## LiFeZr2O6 in R3, rhombohedral
MACE-MPA-0 (machine-learned potential) results
bulk modulus B0: 128 GPa

## KRh2P2 in I4/mmm
PBEsol results
phonon-induced electrical resistivity parallel to the basal plane at 300 K: 13.66 uOhm cm
c-axis resistivity due to electron-phonon scattering at 300 K: 149.3 uOhm cm
λe-ph: 0.234
average distance an electron travels between collisions at 300 K: 12.61 nm

## Ca4SbTe2Cl in I4/mmm, tetragonal
r2SCAN+D4 results
atomic volume: 30.9 Å3/atom

## YScSb2O8 in I-4m2, tetragonal
LDA results
remark: doubtful
orientationally averaged effective hole mass (harmonic average): 2.502 m0

## CrZnAl2 in I-4m2, tetragonal, in the unit cell of WZnAl2
r2SCAN results
⟨dNN⟩: 2.618 angstrom
⟨d⟩ from the Cr site to its 12 NNs: 2.746 angstrom

## Zn3In3AsP2Te3 in Cm, monoclinic
HSE06 results
average nearest-neighbor distance around As (CN = 4): 2.589 angstrom
average nearest-neighbor distance around P (CN = 4): 2.514 angstrom

## Ag2Au4In in Cm, monoclinic
vdW-DF2 results
atomic volume: 21.2 Å3/atom

## AuBr3 in P-1, triclinic
HSE06+D3 results
remark: without LO-TO splitting
highest Γ-point phonon frequency: 262 1/cm

## MgCdSn2O6 in R3
LDA results
orientationally averaged effective hole mass (harmonic average): 1.931 m0

## Pb2SSe in I41/amd
AM05 results
calculated electronic band gap: 0.26 eV
expt.: PbS0.5Se0.5 (alloy, Fm-3m): band gap 0.33 eV (300 K)

## Ni5Al3 in Cmmm, orthorhombic
HSE12s results
remark: without LO-TO splitting
highest Γ-point phonon frequency: 406 1/cm

## BaYZnAg3 in Cc
r2SCAN results
average nearest-neighbor distance around Zn (CN = 3): 2.651 angstrom
average nearest-neighbor distance around Ag (CN = 3): 2.756 angstrom

## HfTaPt10 in C2/m, monoclinic, biaxial ε∥ = -3%, (001) plane
CHGNet 0.3.0 (machine-learned potential) results
strain energy per atom: 8.694 meV per atom
mean in-plane stress σ∥ (positive = tensile): -3.133 GPa

## W10AgAu in C2/m
PBEsol results
calculated electronic band gap: 0.00 eV

## MnGa2S3O in P1, triclinic
PBEsol results
bulk modulus B0: 52 GPa

## Zn3STe2 in P-3m1
WC results
N(E) within ~0.2 eV of EF: 0.371 states/eV per atom

## K4PdPtH4 in Cmmm
optB88-vdW results
calculated smallest valence-to-conduction band gap at the same k-point: 0.995 eV

## Hf2ZrS6 in Cm, +1% uniaxial strain along [100]
HSE06 results
calculated electronic band gap: 1.82 eV

## ordered In0.5Ga0.5SeI in Cm, monoclinic
LDA results
remark: without LO-TO splitting
highest Γ-point phonon frequency: 260 1/cm

## In2Ga2PSbAs2 in Pm, on the lattice of In2Al2PSbAs2
HSE03+SOC results
calculated electronic band gap: 0.27 eV

## PbSn2ZnTe4 in C2/m, monoclinic
PBEsol results
minimum optical phonon frequency ω_min at the Γ point (imaginary modes negative): -34.44 1/cm

## Ba2ZnO2ClBr in I4mm, tetragonal
PBEsol results
bulk modulus B0: 46 GPa

## Cd7SeTe6 in R3m, rhombohedral
PBEsol results
enthalpy of formation: -0.40 eV atom⁻¹

## Sn6SiO8 in F-43m, cubic, under an applied pressure of 2.5 GPa
PBEsol results
remark: without LO-TO splitting
highest Γ-point phonon frequency: 856 1/cm

## Sb2S2Te in R-3m, rhombohedral, under biaxial strain of +1.5% in the (0001) plane, other dimensions fixed
DD-r2SCANH results
calculated electronic band gap: 1.00 eV

## CoPtCu10 in C2/m, at 1.5 GPa
WC results
net spin moment: 0.10 Bohr magnetons per atom

## Rb2BiSbO4 in C2
PBEsol+D3(BJ) results
effective mass of electrons: 0.98 m0

## Cu2Ag3 in Immm, orthorhombic
SevenNet-l3i5 (machine-learned potential) results
enthalpy of formation: 0.09 eV atom⁻¹

## Pd4CuIn3 in P4/mmm, tetragonal
vdW-DF2 results
N(E) within ~0.2 eV of EF: 0.395 states/eV per atom

## BSi2As in I-42d, tetragonal, in the unit cell of BSi2P
HSE06 results
calculated electronic band gap: 0.53 eV

## ordered Cd0.2Hg0.4Zn0.4Se in I-4m2, tetragonal
CAM-B3LYP results
atomic volume: 26.8 Å3/atom

## Co3PtN in Pm-3m, cubic
OFR2 results
enthalpy of formation: -0.10 eV atom⁻¹